compound, space group, case, functional, remark, result, experiment
α-AlF3, -, "V_F^×, 32-atom cell, F-rich", SevenNet-l3i5 (machine-learned potential), -, formation energy E_f 6.50 eV, -
B1 BaS(110), -, 6.8 Å film, DFT-PBE, -, nearest-neighbor distance averaged over all atoms 3.145 Å; film thickness t from the outermost nuclear positions 4.378 Å; separation of the closest pair of atoms 3.130 Å, -
WMoGeSi3, P4mm, "Ga substituting for Ge, 1 in 4", DFT-PBE, -, "near-Fermi-level density of states (DOS, window half-width ≈ 0.4 eV) 0.197 states/eV per atom", -
ordered Mg0.5Zn0.5Br2, C2/m, "freestanding sheet, 1 layer", PET-OMAD-S+D3(BJ) (machine-learned potential), -, formation energy -1.33 eV/atom, -
spinel In2ZnO4, Fd-3m, -, HSEsol, -, calculated energy band gap 2.84 eV, -
MoNbSSe3, P3m1, "Ta_Nb (next to 3 S and 3 Se), 25% Ta", PBE+D3(BJ), -, "near-Fermi-level density of states (DOS, window half-width ≈ 0.4 eV) 0.370 states/eV per atom", -
ordered Sc0.5In0.5N, P2/m, -, PET-OMat-S (machine-learned potential), -, formation energy -0.82 eV/atom, -
pyrite FeS2(001), Pa-3, 8.0 Å film, DFT-PBE, doubtful: it includes the strain energy of another functional's geometry, surface formation energy 1.28 J m⁻², -
Hf2SnSiO8, I-4m2, -, SevenNet-0+D3(BJ) (machine-learned potential), -, shear modulus (VRH average) 65.36 GPa; Hill Young's modulus EH 176.8 GPa; stiffness matrix element C11 331.5 GPa; stiffness matrix element C12 116.0 GPa; stiffness matrix element C13 126.7 GPa; stiffness matrix element C33 409.2 GPa, -
BiP2V3C6, -, freestanding sheet, optB88-vdW, doubtful: it includes the strain energy of another functional's geometry, formation energy 0.55 eV/atom, -
ZrMoSe4, P-6m2, "neutral Zr-on-Mo antisite, 24-atom cell", GFN1-xTB (tight binding), doubtful: it relaxed to a cell whose proportions differ from the given one's by over 8%, "near-Fermi-level density of states (DOS, window half-width ≈ 0.4 eV) 0.606 states/eV per atom", -
Co2Cu2Al, I4/mmm, -, EAM (force field), -, lowest zone-center optical phonon frequency (negative if imaginary) 134.7 cm^-1, -
ordered Sc0.6Al0.4N, Immm, -, DFT (LDA), -, calculated energy band gap 0.34 eV, -
Au3Pt(010), C2/m, 8.5 Å film, DFT-PBE, -, "near-Fermi-level density of states (DOS, window half-width ≈ 0.2 eV) 0.467 states/eV per atom", -
ordered Al0.75In0.25(100), I4/mmm, 4.2 Å film, DFT-PBE, -, electron work function 4.30 eV, -
rock-salt NaBr, Fm-3m, "(110) surface, 6.4 Å film", PBE+D4, -, E_vac − E_CBM 2.35 eV, NaBr (Fm-3m): electron affinity = 0.4 eV (experimental parameter quoted from the review by Poole et al.)
pyrite-type PtBi2, Pa-3, "(001) surface, 6.7 Å film", DFT-PBEsol, -, "near-Fermi-level density of states (DOS, window half-width ≈ 0.2 eV) 0.325 states/eV per atom", -
CrWS2Se2, P3m1, "Cr_W^×, 24-atom cell, from the pure elements", PET-OMat-S+D3(BJ) (machine-learned potential), -, formation energy E_f 0.33 eV, -
Pt2MoSi3, Pmc2_1, "Pd_Pt (5-fold site), 25% Pd", SCAN, -, "near-Fermi-level density of states (DOS, window half-width ≈ 0.4 eV) 0.192 states/eV per atom", -
Y2O3(0001), R-3c, 12.7 Å film, HSE06@PBE, -, E_vac − E_CBM 0.96 eV, Y2O3 (Ia-3): electron affinity = 1.84 eV
ordered Hf0.5Zr0.5O2(010), P2_1/m, 3.6 Å film, DFT-PBEsol, -, ionization potential 6.14 eV, -
Ag4WO4, I4/mmm, -, DFT (LDA), -, mean atomic volume 13.2 Å³/atom, -
CrVTi4C4, C2/m, "Cr_Ti^× (site 1 of 2), 30-atom cell, from the pure elements", DFT (r2SCAN), doubtful: it includes the strain energy of another functional's geometry, formation energy E_f 1.08 eV, -
SnGeSiN4, -, "(100)-oriented film, about 14 Å thick (on the ordered crystal's own axes)", DFT-PBE, -, ionization potential 4.77 eV, -